Calculations on MgBeSi2P4 (I-4, no. 82) with LAK yield a mean atomic volume of 19.0 Å³ per atom. Calculations on LiSr4AgAs2Se2 (Pmmn, no. 59) with HSE06 hybrid DFT yield a mean atomic volume of 27.0 Å³ per atom. With r2SCAN meta-GGA, we obtain for CuPSe (Pbcn) a mean atomic volume of 19.3 Å³ per atom. Calculations on TaMnRu2 (Fm-3m) with r2SCAN meta-GGA yield a mean atomic volume of 14.8 Å³ per atom. Calculations on Mn5Al2B2 (Cmce, no. 64) with r2SCAN meta-GGA yield a mean atomic volume of 11.4 Å³ per atom. Calculations on LaAgO2 (R-3m, no. 166) with r2SCAN meta-GGA yield a mean atomic volume of 19.4 Å³ per atom. With r2SCAN+rVV10, we obtain for Pb7LaGdTh7Cl48 (P1, no. 1) a mean atomic volume of 28.1 Å³ per atom. Calculations on NiCu12Ga3 (Im-3m, no. 229) with r2SCAN-L yield a mean atomic volume of 12.1 Å³ per atom. With r2SCAN+rVV10, we obtain for Mg9Zn3As4Te6 (P3m1, no. 156) a mean atomic volume of 22.9 Å³ per atom. Calculations on GaAl2Sb3 (Imm2) with r2SCAN+rVV10 yield a mean atomic volume of 28.9 Å³ per atom. Calculations on ZrO2 (R-3, no. 148) with r2SCAN meta-GGA yield a mean atomic volume of 12.7 Å³ per atom. Measurements on ZrO2 (P21/c) find a volume of 11.72 Å³/atom (diffraction). Calculations on BaCuSi (Pnma, no. 62) with r2SCAN meta-GGA yield a mean atomic volume of 26.4 Å³ per atom. Calculations on Ta5Ag (Cmmm, no. 65) with r2SCAN meta-GGA yield a mean atomic volume of 18.0 Å³ per atom. Calculations on CaNi4O8 (R-3m, no. 166) with r2SCAN+U yield a mean atomic volume of 11.9 Å³ per atom. Calculations on Mo2N (Cmcm, no. 63) with r2SCAN meta-GGA yield a mean atomic volume of 12.0 Å³ per atom. Measurements on Mo2N (I41/amd) find a volume of 11.76 Å³/atom (diffraction). With rev-vdW-DF2, we obtain for Ga3O4F (C2/m, no. 12) a mean atomic volume of 10.9 Å³ per atom. With r2SCAN meta-GGA, we obtain for LiBa32Y16O48F15 (Cm) a mean atomic volume of 18.8 Å³ per atom. Calculations on MgBe3Te4 (P-4m2) with r2SCAN+rVV10 yield a mean atomic volume of 24.9 Å³ per atom. Calculations on Y2ThPt (Pnma, no. 62) with r2SCAN meta-GGA yield a mean atomic volume of 28.9 Å³ per atom. With r2SCAN meta-GGA, we obtain for LaRhAl2 (Cmcm, no. 63) a mean atomic volume of 20.7 Å³ per atom. Calculations on Mo2GaB2 (Pmmn, no. 59) with DFT (PBEsol) yield a mean atomic volume of 10.9 Å³ per atom. Calculations on GdAl23Si6O48 (Pm, no. 6) with PBE0 yield a mean atomic volume of 9.6 Å³ per atom. Calculations on Ge2TaNb3Te8 (P1, no. 1) with r2SCAN+rVV10 yield a mean atomic volume of 26.4 Å³ per atom. With r2SCAN meta-GGA, we obtain for MoIr5Pt3 (P4_2/mcm, no. 132) a mean atomic volume of 14.7 Å³ per atom.